Sc2In2GaN5 (C2/m); PET-OMat-S+D3(BJ) (machine-learned potential); volume 12 Å3/atom
Sr2FeTaO6 (Fm-3m), N_{O}, 1 in 24; r²SCANh (remark: not the ground state); calculated maximum gap around the Fermi energy 1.314 eV; calculated energy separation between the highest filled and lowest empty states 1.314 eV; M_tot per cell 19 Bohr magnetons; highest spin magnetic moment among all atomic sites 4.151 Bohr magnetons; vs measured: Sr2FeTaO6 (alloy, Pnma): band gap 2.08 eV (nanostructure, diffuse reflectance)
LaPd2Al3 (P6/mmm), Pd_{Al}^{×}, 36-atom cell; DFT (r2SCAN); average outward breathing displacement of the defect's nearest neighbours 0.021 Å; maximum host-atom displacement Δr_max 0.129 Å
Y4Ru2Ag, (0001) slab, about 8 Å thick (on the ordered crystal's own axes), with Gd for the outermost Y; DFT (r2SCAN); magnetization M 2.0 μB/atom
MnAu2Ag (I-4m2); DFT (PBEsol); enthalpy of formation 0.0 eV/atom
full-Heusler Ba2AuSb, Au_{Sb}^{×}, 32-atom cell; DFT (PBEsol) (remark: doubtful: the moment doesn't fit the electron count, so bands are partly filled on this k-mesh); calculated maximum gap around the Fermi energy 0.209 eV; calculated energy separation between the highest filled and lowest empty states 0.000 eV
Mg2FeCo3 (R-3m), Zn_{Co}, 1 in 12; MACE-MPA-0 (machine-learned potential); substitutional energy -0.2 eV
Fe3Ni2Cu (C2); v2-sregTM; calculated bandgap 0.0 eV
SrMgSn (100) (Pnma), 4.0 Å film; hybrid DFT (HSE06) (remark: doubtful); work function 3.2 eV
PdNi3GeSi (11-20) (P3m1), 7.9 Å film; DFT (r2SCAN); mean nearest-neighbour (NN) spacing 2.327 Å; extent of the slab's atomic coordinates along the surface normal 6.446 Å; smallest interatomic separation 2.219 Å
Cs2Rb2OBr2 (I4/mmm), Cl substituting for O, 1 in 5; r²SCAN+D3(BJ) (remark: doubtful: it includes the strain energy of another functional's geometry); substitutional energy 0.0 eV
FeAsSe (P21/c), (010) surface, 14.5 Å film; DFT (PBEsol); calculated bandgap 0.0 eV; vs measured: bulk FeAsSe (P21/c): band gap 0.6 eV (Arrhenius slope of resistivity)
La4PdPSe2 (P2/m); DFT (PBEsol); polycrystalline transverse sound velocity 2.193 km s⁻¹; ΘD (elastic) 243.2 K
IrCo2 (11-20) (P-6m2), 3.9 Å film; HISS (remark: not the ground state); calculated bandgap 0.0 eV
MgZn2O3 (10-10) (P-3m1), 10.4 Å film; r²SCAN+D3(BJ)-ATM; surface energy σ 2.8 J/m²
Y3AlSe2 (001) (Immm), 12.7 Å film; DFT (r2SCAN); calculated bandgap 0.0 eV